Calculated properties

r2SCANh predicts that Cs2In2(Te4O10)(TeO3)2 (space group P-1) has a lattice constant a of 5.821 Å, a lattice constant b of 7.840 Å, a lattice constant c of 11.330 Å, a cell angle α of 79.20 degrees, a cell angle β of 89.47 degrees and a cell angle γ of 70.24 degrees.
BEEF-vdW predicts that CsSbSe2 (space group P21/c) has an energy of formation of -0.76 eV per atom.
PBE0 predicts that EuAuSb (europium gold antimonide) (space group P63/mmc) has a lattice constant a of 4.706 Å and a lattice constant c of 8.619 Å. When it is measured, a = 4.671 Å (X-ray diffraction).
r2SCAN0 gives rock-salt NaF a TO phonon at Γ of 267 cm⁻¹. Experimentally, it has a zone-centre TO phonon of 239 cm⁻¹ (rock-salt, neutron scattering).
PBE gives delta-WC a volume of 10.5 Å³ per atom. In the lab, WC (P-6m2) shows a volume of 10.32 Å³/atom (diffraction).
r2SCAN-L predicts that Na3AlF6 (space group P21/c) has a calculated band gap of 7.51 eV.
BLYP predicts that phenakite (Be2SiO4) (remark: of the electrons alone, at long wavelengths) has a refractive index of 1.68 and a birefringence of 0.0159. As measured, it has a refractive index of 1.65 (phenakite, at 589 nm) and a size of the birefringence of 0.016 (phenakite, single crystal, at 589 nm).
PET-OMat (a learned potential that was trained on PBE), at its own relaxed structure and not DFT's predicts that cubic Laves phase YbAl2 has a volume of 19.6 Å³ per atom.
revPBE+D3 gives KInSe2 (potassium indium selenide) (space group C2/c) (remark: it relaxed far from the starting structure) an energy of formation of -0.89 eV per atom.
revPBE+D3 gives jamesonite (Pb4FeSb6S14) (remark: D3 may have made this false) a spin moment of Fe of 3.01 μB.
LAK predicts that gupeiite (Fe3Si) has a net moment of 1.91 μB per atom. Measurements on it find a saturation moment per atom of 1.2 μB (DO3, extrapolated to 0 K).
PBEsol predicts that Hg7InS6Cl5 (space group P-1) has an energy of formation of -0.49 eV per atom.
RPBE gives ZnSO4·7H2O (space group P212121) a bulk modulus of 15 GPa.
r2SCAN+D3 gives USi3 (uranium silicide) (space group Pm-3m) (remark: in its own antiferromagnetic order) a net moment of 0.00 μB per atom.
r2SCAN+rVV10 predicts that Tl (space group P63/mmc) has a cohesive energy of 2.35 eV per atom. As measured, it has a cohesive energy of 1.86 eV per atom (0 K).
AM05 gives stibnite Sb2S3 (space group Pnma) a longitudinal speed of sound of 2.87 km/s, a transverse speed of sound of 1.69 km/s and a Debye temperature of 177 K. As measured, Sb2S3 (Pnma) has a Debye temperature of 310 K (orthorhombic).